trigonal potassium aluminum bismuth hydride KAlBiH [P3m1]
functional: PBEsol
volume: 25.8 Å³/atom

tetragonal ordered CeSeBr0.5Cl0.5 [P-4m2], +2% uniaxial strain along [001], other dimensions held
functional: OFR2
remark: doubtful: the average over energy may be far from the value at the Fermi level itself, and can even change the other way
density of states within about 0.2 eV of the Fermi level: 1.758 states/eV per atom

tetragonal Mn2RuGa intermetallic [P4/mmm]
functional: WC
remark: not the ground state
density of states within about 0.2 eV of the Fermi level: 0.911 states/eV per atom
mean Fermi velocity: 2.937 10⁵ m/s
spin polarisation near the Fermi level: 30.60 %
largest spin moment on one atom: 2.163 μB
magnetocrystalline anisotropy (positive for an easy axis): 0.165 meV/atom
magnetocrystalline anisotropy per volume (positive for an easy axis): 2.084 MJ/m³

tetragonal NpCuPO [P4/nmm]
functional: PET-OMat-S (machine-learned potential)
volume: 14.5 Å³/atom
experimental value: volume = 14.57 Å³/atom (100 K, diffraction)

monoclinic C7F5N [Pc]
functional: GW (G0W0@r2SCAN)
theoretical smallest direct gap: 6.892 eV

trigonal cobalt palladium germanide Co3Pd2Ge3 [P3m1]
functional: HSE06
remark: doubtful: it includes the strain energy of another functional's geometry
formation energy: 0.00 eV/atom

rhombohedral tetraarsenic triselenide [R-3m]
functional: rev-vdW-DF2
lowest optical phonon at the zone centre (negative if imaginary): 36.16 cm⁻¹

trigonal strontium zinc antimonide SrZn2Sb2 [P-3m1]
functional: PBEsol
theoretical band gap: 0.00 eV
experimental value: band gap = 0.27 eV (polycrystal, thermal gap from the Seebeck maximum)

thortveitite (scandium disilicate)
functional: SevenNet-0 (machine-learned potential)
volume: 11.8 Å³/atom
experimental value: volume = 11.47 Å³/atom (diffraction)

Cr2AgCu [P4/mmm]
functional: PBEsol
magnetic moment: 0.00 μB/atom

trigonal ZrSe2O6 [P-3m1], +3% biaxial strain in the (0001) plane
functional: r2SCAN+D3(BJ)
volume: 15.9 Å³/atom

Zr4Cu3Ni5Sn4 [P-43m]
functional: PET-OMat-S (machine-learned potential)
longitudinal speed of sound in a polycrystal: 4.709 km/s
transverse speed of sound in a polycrystal: 2.235 km/s
elastic Debye temperature: 297.1 K

orthorhombic gallium tantalate [Imm2]
functional: HSE06
density: 7.991 g/cm³
mean distance to the nearest neighbour: 1.935 Å
lattice constant a: 6.557 Å
lattice constant b: 6.581 Å
lattice constant c: 12.12 Å

hexagonal RhCo3 intermetallic [P-6m2]
functional: r2SCAN+rVV10
density of states within about 0.2 eV of the Fermi level: 0.776 states/eV per atom
mean Fermi velocity: 3.887 10⁵ m/s
spin polarisation near the Fermi level: -60.28 %
largest spin moment on one atom: 1.921 μB

hexagonal ordered YTe0.5S0.5 [P6_3/mmc]
functional: SCAN
remark: doubtful: it includes the strain energy of another functional's geometry
formation energy: -1.95 eV/atom

rhombohedral Ga5NAs3Sb [R3m]
functional: PBEsol
density of states within about 0.2 eV of the Fermi level: 0.089 states/eV per atom